Calculated properties

When Ta (Im-3m) at ambient pressure is measured, the volume is 18.01 Å³/atom (diffraction).
Task: estimate the revPBE result for bcc Ta (at 1.5 GPa).
Answer: cell volume per atom 18.4 Å^3/atom

Task: estimate the PBE result for orthorhombic Ca3PSb (Pmm2, no. 25) (-2.25% biaxial strain in the (010) plane, other dimensions held) (remark: without LO-TO splitting).
Answer: ω_max(Γ) 278 1/cm

Q: What does PBEsol0 give for rhombohedral Cs2GeCl3I3 (R3m, no. 160) (on the lattice of Cs2SnCl3I3)?
A: The calculated minimum direct energy gap is 1.956 eV.

Q: What does PBE give for tetragonal ordered CdS0.5Se0.5 (P-4m2, no. 115) (+3% biaxial strain in the (110) plane)?
A: The strain energy is 6.181 meV per atom and the mean biaxial stress (tension positive) is 1.236 GPa.

Experiment gives Mg2Si (Fm-3m) a bulk modulus of 57 GPa.
Task: estimate the LDA result for cubic Mg2Si (Fm-3m, no. 225).
Answer: bulk modulus K 59 GPa

Q: What does HSE06@PBE give for orthorhombic ZrSi2O6 (C222, no. 21) (+1% uniaxial strain along [100])?
A: The calculated minimum direct energy gap is 6.955 eV.

Q: What does LDA give for rhombohedral ordered Mg0.5Zn0.5Se (R3m, no. 160)?
A: The electron effective mass m* is 0.12 m0.

Q: What does PBEsol give for rhombohedral TiCrN2 (R-3m, no. 166) (at 4.5 GPa)?
A: The magnetic moment per atom is 0.50 μ_B/atom.

Task: estimate the PBE result for orthorhombic CaPbTi2O5S (Amm2, no. 38) (at 5 GPa).
Answer: cell volume per atom 14.3 Å^3/atom

In the lab, unstrained MnAl2O4 (spinel, Fd-3m) shows an ordered moment of 3.3 μB (for Mn, neutron diffraction).
Q: What does PBEsol give for MnAl2O4 spinel (Fd-3m) (-2.4% biaxial strain in the (001) plane, other dimensions held)?
A: The maximum site-projected spin moment is 3.743 μB, the strain energy is 16.37 meV per atom and the mean biaxial stress (tension positive) is -11.56 GPa.

Measurements on unstrained SrFBr (PbFCl type, P4/nmm) find a = 4.218, c = 7.337 Å.
Task: estimate the PBE result for matlockite-type SrFBr (P4/nmm, no. 129) (-3% uniaxial strain along [110]) (remark: doubtful).
Answer: lattice parameter c 7.849 angstrom and average Poisson strain 1.751 %

Task: estimate the PBEsol result for rhombohedral BAlAsSb (R3m, no. 160) (at 4 GPa).
Answer: DOS near EF (about ±0.2 eV) 0.321 states/eV per atom

Q: What does SevenNet-l3i5 (machine-learned potential) give for Cs2RbF3 (I4/mmm)?
A: The cell volume per atom is 27.2 Å^3/atom.

Task: estimate the PBE result for Rh3Ni2B4 (P63/mmc).
Answer: E_form -0.28 eV atom⁻¹

As measured, BP (F-43m) has a volume of 11.68 Å³/atom (diffraction).
Task: estimate the PBEsol result for hexagonal BP (P-6m2, no. 187).
Answer: cell volume per atom 10.2 Å^3/atom

Q: What does PBE give for hexagonal SnReS4 (P-6m2, no. 187)?
A: The DOS near EF (about ±0.2 eV) is 0.375 states/eV per atom.

Task: estimate the PBE result for monoclinic ordered HgSe0.4Te0.6 (C2, no. 5).
Answer: cell volume per atom 34.4 Å^3/atom

Task: estimate the GFN1-xTB (tight binding) result for hexagonal ordered Ge0.75Si0.25 (P-6m2, no. 187) (-1% uniaxial strain along [0001]).
Answer: strain energy 0.928 meV per atom and uniaxial stress σ (positive in tension) -1.237 GPa

Q: What does GFN1-xTB (tight binding) give for monoclinic ordered Ge0.5Si2.5N4 (Pm, no. 6) (-1.6% uniaxial strain along [100])?
A: The calculated minimum direct energy gap is 4.194 eV.

Task: estimate the PBE result for Ga3AlO6 (R3).
Answer: E_form -2.11 eV atom⁻¹

Task: estimate the AM05 result for rhombohedral CoNi3Si4 (R3, no. 146) (remark: doubtful: it includes the strain energy of another functional's geometry).
Answer: E_form -0.63 eV atom⁻¹

Q: What does PET-OMAD-S (machine-learned potential) give for monoclinic ordered Ga0.875Al0.125As (Cm, no. 8) (+1% biaxial strain in the (100) plane)?
A: The cell volume per atom is 23.1 Å^3/atom.

Experiment gives In0.5Ga0.5N (alloy, wurtzite, P63mc) a band gap of 1.75 eV (film, 295 K, optical absorption).
Task: estimate the GW (G₀W₀@PBE) result for trigonal ordered In0.5Ga0.5N (P3m1, no. 156) (-1% uniaxial strain along [11-20]).
Answer: calculated band gap 0.84 eV

In experiments on unstrained Cs2PbCl6 (Fm-3m), the volume is 31.39 Å³/atom (diffraction).
Q: What does MACE-MPA-0 (machine-learned potential) give for vacancy-ordered double perovskite Cs2PbCl6 (+2.25% uniaxial strain along [111])?
A: The cell volume per atom is 36.8 Å^3/atom.

In the lab, RuAl (Pm-3m) shows a volume of 13.39 Å³/atom (diffraction).
Task: estimate the PET-OMat-S (machine-learned potential) result for CsCl-type RuAl.
Answer: cell volume per atom 13.6 Å^3/atom

Q: What does PBE+U give for Ag2CrSiO5 (P4/nmm)?
A: The maximum site-projected spin moment is 2.820 μB.

Q: What does PBEsol give for an ultrathin sheet of ZrSnS4?
A: The calculated band gap is 0.21 eV.

Task: estimate the vdW-DF-C09 result for monoclinic RuV2NbO8 (C2/m, no. 12).
Answer: cell volume per atom 10.3 Å^3/atom

Q: What does HSE06@PBE give for tetragonal HfZrGe2O8 (I-4, no. 82) (-4.5% uniaxial strain along [001])?
A: The calculated minimum direct energy gap is 6.004 eV.

Q: What does PBE+D3(BJ) give for orthorhombic WMo2VS8 (Imm2, no. 44)?
A: The calculated band gap is 0.00 eV.

Q: What does rev-vdW-DF2 give for MoReS4 (P-6m2)?
A: The cell volume per atom is 17.7 Å^3/atom.

Measurements on YPb3 (Pm-3m) find a formation enthalpy of -112.1 kJ/mol (direct isoperibol calorimetry).
Task: estimate the PBEsol result for YPb3 (Pm-3m).
Answer: E_form -0.37 eV atom⁻¹